Computed values

| formula | space group | case | theory | remark | result | measured |
|---|---|---|---|---|---|---|
| TaMoSe$_{3}$Te | #156 | - | rev-vdW-DF2 | - | cell length a 3.431 angstrom; length of lattice vector c 13.24 angstrom | - |
| SiGe$_{3}$O$_{8}$ | #71 | - | PBE+D3 | doubtful: it includes the strain energy of another functional's geometry | excess enthalpy over a mechanical mixture of P42/mnm SiO$_{2}$ and P42/mnm GeO$_{2}$ 16.51 meV/atom | - |
| GaAlSbP | #156 | - | PET-OMAD-S (machine-learned potential) | doubtful: the cell and its end members may not have kept one structure | excess enthalpy over a mechanical mixture of P3m1 GaAlP$_{2}$ and P3m1 GaAlSb$_{2}$ 105.8 meV/atom | - |
| delafossite PtCoO$_{2}$ | - | (11$\bar{2}$0) slab, 8.4 Å thick | r2SCAN+rVV10 | doubtful: it includes the strain energy of another functional's geometry | specific surface energy 2.34 J m⁻² | - |
| rocksalt CdS | - | - | PBEsol | - | cell length a 5.406 angstrom | a = 5.464 Å (powder) |
| Ba$_{3}$LaAs$_{2}$ | #71 | (100) slab, 7.0 Å thick | PET-OMAD-S (machine-learned potential) | - | specific surface energy 0.38 J m⁻² | - |
| ScIn$_{2}$AlO$_{6}$ | #146 | neutral indium on the aluminum site, 40-atom simulation cell, with respect to the elemental phases | PBEsol | - | E$_{f}$ 4.02 eV | - |
| B4 MgO | - | - | MACE-MPA-0+D3(BJ) (machine-learned potential) | - | V/N 11.8 Å3/atom | MgO (Fm-3m): volume 9.35 Å³/atom (300 K, diffraction) |
| TaN | #194 | neutral vacant tantalum site, N-rich limit, 36-atom supercell | SevenNet-0 (machine-learned potential) | - | E$_{f}$ -2.67 eV | - |
| Li$_{2}$HOI | #62 | - | SevenNet-l3i5 (machine-learned potential) | - | V/N 19.8 Å3/atom | volume 19.12 Å³/atom (diffraction) |
| CoNiGe$_{2}$ | #31 | (010) slab, 15.8 Å thick | PBEsol | - | density of states N(E) averaged over approximately E$_{F}$ ± 0.2 eV 0.658 states/eV per atom | - |
| InAlN$_{2}$ | #31 | (100) slab, 9.9 Å thick | HSE06@PBE | - | theoretical band gap 2.42 eV | Al0.5In0.5N (alloy, wurtzite, P63mc): optical gap 2.56 eV (film, sputtered on sapphire, degenerate n-type 10^20-10^21 cm-3, Burstein-Moss shifted) |
| 2H-WSSe | P63mc | sheet, 2 layers | PBE+D3(BJ) | - | m$_{h}$* (harmonic average over directions) 1.063 mₑ | - |
| Sc$_{2}$AlN$_{3}$ | #36 | (100) slab, 16.0 Å thick | PBEsol | - | electron affinity (EA) 1.84 eV | - |
| 1H-CaAlSi | - | (11$\bar{2}$0) slab, 10.5 Å thick | PBEsol | - | density of states N(E) averaged over approximately E$_{F}$ ± 0.2 eV 0.472 states/eV per atom | - |
| MoC | #216 | (110) slab, 8.2 Å thick | PBEsol | - | nearest-neighbor distance averaged over all atoms 1.958 angstrom; vertical distance between the film's topmost and bottommost nuclei 6.933 angstrom; closest atom–atom distance 1.915 angstrom | - |
| Co$_{5}$Pd | #8 | neutral vacant cobalt site (site 4 of 5), 36-atom host supercell | WC | - | density of states N(E) averaged over approximately E$_{F}$ ± 0.4 eV 0.972 states/eV per atom; spin polarization near the Fermi level -65.39 %; net μ$_{spin}$ per cell 51.38 μB; largest local spin magnetic moment μ$_{spin}$ 1.771 μB | - |
| CoNiSi$_{4}$ | #59 | (100) slab, 5.6 Å thick | r2SCAN | - | E$_{vac}$ − E$_{F}$ 5.00 eV | - |
| FeNiB$_{2}$ | #31 | (100) slab, 6.1 Å thick | LDA | doubtful: it includes the strain energy of another functional's geometry | specific surface energy 3.66 J m⁻² | - |
| TiSiC$_{2}$ | #186 | (11$\bar{2}$0) slab, 8.1 Å thick | PBE | - | theoretical minimum direct band gap 0.616 eV | - |
| Pb$_{3}$Si$_{2}$GeC$_{6}$ | #157 | - | PET-MAD-S 1.6+D3(BJ) (machine-learned potential) | - | G$_{VRH}$ 83.50 GPa; Hill-averaged Young's modulus 206.0 GPa; highest Γ-point phonon frequency of the simulation cell 785.2 cm⁻¹; excess enthalpy over a mechanical mixture of P3m1 PbSiC$_{2}$ and P3m1 PbGeC$_{2}$ -4.608 meV/atom | - |
| ScGe$_{2}$NbTe$_{8}$ | #8 | - | r2SCAN | doubtful: it includes the strain energy of another functional's geometry | formation energy -0.44 eV per atom | - |
| CsCl-type HfCo | - | (110) slab, 13.2 Å thick | PBEsol | not the ground state; doubtful | density of states N(E) averaged over approximately E$_{F}$ ± 0.2 eV 0.800 states/eV per atom; spin polarization near the Fermi level 4.63 %; largest local spin magnetic moment μ$_{spin}$ 0.653 μB | - |
| AlP | #44 | -1% biaxial strain in the (110) plane | HSE06 | - | theoretical largest energy gap near the Fermi level 2.150 eV; theoretical E$_{LUMO}$ − E$_{HOMO}$ 2.150 eV | unstrained AlP (zincblende, F-43m): band gap 2.43 eV (300 K, indirect) |
| TaMoS$_{4}$ | #8 | two-dimensional (2D) nanosheet, number of layers: 1 | optB88-vdW | - | E$_{vac}$ − E$_{F}$ 6.20 eV | - |
| SnSi$_{5}$ | #44 | (010) slab, H-passivated thin film, t = 5.9 Å | PW91 | - | theoretical minimum direct band gap 1.138 eV | - |
| ScGaAl$_{2}$O$_{6}$ | #146 | neutral aluminum interstitial, 40-atom host supercell | PBE | - | displacement d$_{max}$ of the most displaced host atom 0.834 angstrom | - |
| ScAl2InN4 | Pmmm | - | r2SCAN | - | θ$_{D}$ from the mean sound velocity 810.1 K | - |
| CaCuO$_{2}$ | #123 | neutral copper on the calcium site, 32-atom simulation cell, with respect to the elemental phases | PBE | doubtful: it includes the strain energy of another functional's geometry | E$_{f}$ 6.54 eV | - |
| Sn$_{4}$GeSeTe$_{4}$ | #160 | (11$\bar{2}$0) slab, 8.7 Å thick | PBEsol | - | ionization potential 4.56 eV | - |
| hexagonal CdSe | - | (11$\bar{2}$0) slab, 4.3 Å thick | revTPSS | - | electron affinity (EA) 3.61 eV | CdSe (wurtzite, P63mc): electron affinity 4.95 eV (300 K) |
| RuNi | #166 | - | PBE | - | V/N 12.5 Å3/atom | - |